Calculated properties

Calculations on Bi3Pd2Ru [R-3c] with PBEsol yield a density of states N(E) averaged over approximately EF ± 0.4 eV of 0.615 states/eV per atom.
With r2SCAN, we obtain for ordered Sn0.5Ge0.5O2 [P2] a calculated band-gap energy of 2.51 eV.
With PBE, we obtain for the (010) surface of C54 TiSi2 [Fddd] (10.2 Å film) a work function of 4.59 eV. Experimentally, TiSi2 (Fddd) has a work function of 3.95 eV.
Calculations on neutral antisite P on the Al sublattice in AlIn2P3 [P3m1] (24-atom host supercell, chemical potentials taken from the elemental phases) with vdW-DF-C09 yield a defect formation enthalpy ΔHf of 2.61 eV.
With r2SCAN, we obtain for a P-for-As substitution (next to 2 As, 2 Cr and 4 V) in CrVAs2 [Pmc21] (25% P doping) a lattice parameter along the a axis of 3.262 Å, a b of 6.126 Å, a cell parameter along the c axis of 5.630 Å, an average distance from the dopant site to its 8 nearest neighbors of 2.526 Å and a ΔV/V (per-atom volumes) of -3.153 %.
With PBE+D3(BJ), we obtain for a sheet of BiSbSe2Te [P2/m] (1 layer) a hole effective mass (harmonic mean over directions) of 0.453 m_0.
With PBE, we obtain for a neutral Y interstitial in YPbPSe [P4/mmm] (32-atom cell, from the pure elements) a defect formation enthalpy ΔHf of 1.92 eV.
Calculations on a neutral O-site vacancy (next to 2 Si) in TiSi2O6 [C222] (36-atom host supercell, chemical potentials taken from the elemental phases) with r2SCAN yield a defect formation enthalpy ΔHf of 5.86 eV.
Calculations on a 2D sheet of β-magnesium chloride (layer number N = 1) with LDA yield an ionization potential (IP) of 8.44 eV.
With PBE, we obtain for a 2D sheet of 1T-titanium ditelluride [P-3m1] (2-layer) a density of states N(E) averaged over approximately EF ± 0.2 eV of 0.460 states/eV per atom.
With PBE, we obtain for a (110) film of AuPt (about 8 Å thick, with Al for the outermost Au) a work function of 4.87 eV.
Calculations on ordered GaP0.5As0.5 [Cm] with PBEsol (remark: doubtful) yield a mean electronic dielectric constant ε∞ of 12.03 and a polarization-averaged long-wavelength refractive index of 3.469.
Calculations on zinc blende Si0.5Ge0.5 [F-43m] with PET-OMat-S (machine-learned potential) yield a Hill shear modulus of 53.15 GPa, a VRH-averaged elastic modulus E of 128.1 GPa, a C11 of 124.9 GPa, a C12 of 46.11 GPa, a C44 of 64.96 GPa and a Poisson's ratio (Voigt–Reuss–Hill average) of 0.205.
Calculations on a sheet of Janus SnSSe [P3m1] (4 layers) with PBE+D3(BJ) yield a mean nearest-neighbour distance of 2.642 Å, a thickness t measured between outermost atomic centres of 20.87 Å and an average interlayer spacing of 5.930 Å.
Calculations on the (11-20) surface of CdZnO2 [P3m1] (13.5 Å film) with r2SCAN yield a surface energy σ of 0.79 J/m².
Calculations on zinc-blende InSb [F-43m] with CHGNet 0.3.0 (machine-learned potential) yield a cell volume per atom of 36.7 Å³ per atom. In the lab, it shows a volume of 33.98 Å³/atom (diffraction).
With r2SCAN, we obtain for the (001) FeB-type titanium monosilicide surface (9.9 Å thin film) (remark: doubtful: it includes the strain energy of another functional's geometry) a surface energy σ of 2.58 J/m².
Calculations on the (010) In3P2As surface [Imm2] (6.4 Å thin film) with MS2 yield a conduction band minimum below the vacuum level of 4.56 eV.
Calculations on the (110) surface of In2PAs [I-42d] (17.2 Å film) with PET-OMat-S+D3(BJ) (machine-learned potential) yield a surface energy σ of 0.72 J/m².
With PBEsol, we obtain for L12 Fe3Pt [Pm-3m] a total magnetic moment per atom of 2.02 μB per atom. Experiment gives it a saturation moment per atom of 2.2 μB (Cu3Au (L1_2) type, ordered, extrapolated to 0 K, magnetization).
Calculations on Ge7Si5 [P3m1] with r2SCAN yield a calculated largest energy gap near the Fermi level of 0.472 eV and a calculated HOMO-LUMO energy gap ΔEHL of 0.472 eV.
With r2SCAN, we obtain for Zr2CN [P4/mmm] an enthalpy of formation of -1.56 eV per atom.
With PBEsol, we obtain for a neutral Si vacancy (next to 4 Co, 2 Ni and 2 Si) in CoNiSi2 [Pmc21] (32-atom cell) a density of states N(E) averaged over approximately EF ± 0.4 eV of 0.437 states/eV per atom.
With HSE06@PBE, we obtain for ZrSi2N4 [Pm] a calculated largest energy gap near the Fermi level of 3.466 eV and a calculated HOMO-LUMO energy gap ΔEHL of 3.466 eV.
With PBEsol, we obtain for the (010) tantalum pentoxide surface [Cmmm] (6.5 Å thin film) a conduction band minimum below the vacuum level of 3.73 eV. As measured, Ta2O5 (phase not stated) has an electron affinity of 3.3 eV.
Calculations on a Sn-for-In substitution (site 1 of 3) in ordered In0.75Ga0.25Se [Pm] (16.7% Sn doping) with LDA yield a calculated HOMO-LUMO energy gap ΔEHL of 0.000 eV.
Calculations on the (110) MoGeSi surface [I4mm] (9.3 Å thin film) with PBE yield a surface energy σ of 1.89 J/m².
Calculations on the (100) CdLaCsN2 surface [Cmc21] (5.6 Å thin film) with PBEsol yield a work function of 2.19 eV.
Calculations on the (110) surface of zinc-blende InP [F-43m] (4.2 Å film) with PBE yield a surface energy σ of 0.46 J/m². Measurements on it find a surface energy of 0.86 J/m² (single crystal, (110) face, indentation bend fracture).
With r2SCAN, we obtain for the (11-20) MoTaCN surface [P-6m2] (9.0 Å thin film) a surface energy σ of 1.36 J/m².
With r2SCAN, we obtain for the (100) MgBe2Pb2S5 surface [C2/m] (6.4 Å thin film) (remark: doubtful: it includes the strain energy of another functional's geometry) a surface energy σ of 0.13 J/m².
Calculations on the (001) Sn2MgO5 surface [Cmcm] (10.2 Å thin film) with MACE-MPA-0 (machine-learned potential) yield a surface energy σ of 1.53 J/m².